Crystal, Space group, Theory, Modulus of rigidity (G) [GPa], Young's modulus [GPa], measured
SrErCuFeO5, P4mm, r²SCAN+U, 67, 172, -
FeRu₃Al₂, P4/mmm, r²SCAN, 126, 318, -
Ti₂VAl, Cmcm, r²SCAN, 65, 166, -
Mo3Fe2C, P4132, r²SCAN, 82, 222, -
Ba₃Sr₂La₁₀Al₆Mo₄O₃₅, Immm, r²SCAN, 88, 225, -
Sc₃BeC₂H₂F, P6₃mc, r²SCAN, 89, 214, -
VOF, P2₁/c, r²SCAN+U, 67, 176, -
BaIrGa, P4/nmm, r²SCAN+rVV10, 22, 54, -
ZrSi₂O₆, P-31m, r²SCAN, 151, 381, -
Cu₂OF₂, Fddd, r²SCAN+rVV10, 16, 42, -
SrNi₃B₃, C2/m, r²SCAN, 51, 133, -
MAB phase Mn₂AlB₂, Cmmm, r²SCAN, 140, 313, "shear modulus 102 GPa (with 9 to 12 vol% of impurity phases, at 300 K, by resonant ultrasound spectroscopy, on a polycrystal), Young's modulus 243 GPa (with 9 to 12 vol% of impurity phases, at 300 K, by resonant ultrasound spectroscopy, on a polycrystal)"
TaBeB, P4₂mc, r²SCAN, 239, 546, -
Y₃TiPd₄Sb₄, P-43m, r²SCAN, 45, 117, -
CoFeC₂N₆H₁₂S₄, P1, r²SCAN+rVV10, 7, 19, -
ZnFe₃(P₂O₇)₂, P2₁/c, r²SCAN+U, 41, 110, -
ScFe₃C, Pm-3m, r²SCAN, 65, 164, -
HgTeO₂F₂, Cmcm, r²SCAN, 10, 26, -
Ti₅NiSb₂, I4/mcm, PBEsol, 47, 126, -
Na₃CrO₄, Pnma, r²SCAN+U, 16, 43, -
ZrNb3C4, R-3m, r²SCAN, 205, 498, -
ZrTiMn₃Si, P6₃mc, r²SCAN, 95, 217, -
K₉Co₇O₁₆, P2, r²SCAN+U, 19, 50, -
Li₂NiFe₂O₅, C2/c, r²SCAN+U, 99, 245, -